RbKS5 (Cm) by GGA-PBEsol -> volume 30.1 A^3/atom
Mn2CoSn (F-43m), under uniaxial strain of -1.2% in the [111] direction by r²SCAN -> lattice parameter along the a axis 6.192 Å, density ρ 8.045 g/cm^3, mean NN distance 2.644 Å, d_min(Sn–first shell) 2.659 Å, first-shell Sn bond distance (max.) 2.689 Å, mean strain normal to the load axis 0.311 % [observed: unstrained Mn2CoSn (F-43m): a = 6.059 Å (polycrystal, powder XRD)]
Zr4CN3 (R-3m), at 6 GPa by GGA-PBEsol (remark: without LO-TO splitting) -> highest-frequency Γ mode without LO–TO splitting 620 1/cm
ordered LiGaSe1.5Te0.5 (C2) by r²SCAN -> electron band mass 0.28 m_0
Ta5Ru (C2/m) by PET-OMat-S (machine-learned potential) (remark: without LO-TO splitting) -> highest-frequency Γ mode without LO–TO splitting 193 1/cm
ICl (P2_1/c) by BEEF-vdW (remark: doubtful: it relaxed to a cell whose proportions differ from the given one's by over 8%) -> volume 41.5 A^3/atom [observed: volume 35.72 Å³/atom (diffraction)]
SrThBr6 (R-3), +1% biaxial strain in the (0001) plane by r²SCAN -> volume 38.5 A^3/atom
ScO2 (C2/m), +1.5% uniaxial strain along [100] by r²SCAN -> volume 10.6 A^3/atom
FePdPt2 (P4/mmm), under uniaxial strain of -1.5% in the [110] direction by GGA-PBEsol -> volume 14.1 A^3/atom
AuAlSiSe4 (I-4) by HSE12 -> electron band mass 0.20 m_0
tetragonal Ru2Ge3 by PET-MAD-S 1.6 (machine-learned potential) -> volume 15.3 A^3/atom [observed: volume 14.76 Å³/atom (diffraction)]
CaIrP (P-6m2) by r²SCAN -> density ρ 7.393 g/cm^3, mean NN distance 2.571 Å, lattice parameter along the a axis 3.940 Å, lattice constant c 4.397 Å, mean distance between the iridium site and the 3 closest atoms 2.275 Å